HfInS2 in R-3m | DFT-r2SCAN | bulk modulus B: 39 GPa
Sr2CuZn2Sb3 in P63/mmc | DFT-r2SCAN | formation energy: -0.69 eV atom⁻¹
K6Fe2O5 in Cm, -0.8% uniaxial strain along [001] | SevenNet-l3i5 (machine-learned potential) | strain energy per atom: 0.119 meV per atom | longitudinal stress in uniaxial tension (+) or compression (−): -0.225 GPa
Ga7AlTe3Se5 in P3m1, at 8 GPa | B1WC | calculated band gap E_g: 0.81 eV
Co3AgNi4 in P4/mmm | DFT-r2SCAN | N(E) within ~0.2 eV of E_F: 0.825 states/eV per atom | spin polarization around the Fermi energy: -65.97 % | maximum local spin moment: 1.993 μ_B
BiFeO3 in R3m | DFT-r2SCAN | magnetic moment per atom: 1.00 μ_B/atom [measured: BiFeO3 (perovskite): saturation moment per atom = 0.01 μB (in a saturating field, 5 K, weak ferromagnetism of canted antiferromagnet, epitaxial film, SQUID magnetometry)]
LuCl3 in Pmmn | vdW-DF | calculated band gap E_g: 3.57 eV
C4H14F2CoN2O6 in P21/c | HISS | magnetic moment per atom: 0.10 μ_B/atom
RbCuF6 in R-3m, on the lattice of RbAgF6 | rSCAN | calculated band gap E_g: 1.03 eV
UAsSe in P4/nmm | PET-OMat-S (machine-learned potential) | V/N: 22.0 Å³ per atom [measured: volume = 22.11 Å³/atom (diffraction)]
Cu2GaAlO4 in P-3m1, -0.8% biaxial strain in the (0001) plane | DFT (LDA) (remark: doubtful) | directional harmonic mean hole mass ⟨1/m_h*⟩⁻¹: 1.204 m_e
TiNi2Si3 in R3m, on the lattice of VNi2Si3 | DFT-r2SCAN | N(E) within ~0.2 eV of E_F: 0.259 states/eV per atom
BiTlF6 in R-3 | DFT (LDA) (remark: doubtful: it includes the strain energy of another functional's geometry) | formation energy: -2.23 eV atom⁻¹
TaPd6Al in P4/mmm, +2% uniaxial strain along [001] | DFT-r2SCAN | calculated band gap E_g: 0.00 eV
IrCo2NiGa4 in R-3m | GAM | magnetic moment per atom: 0.22 μ_B/atom
B5PAs3Sb in R3m, +1% biaxial strain in the (0001) plane | DFT-r2SCAN | calculated band gap E_g: 0.71 eV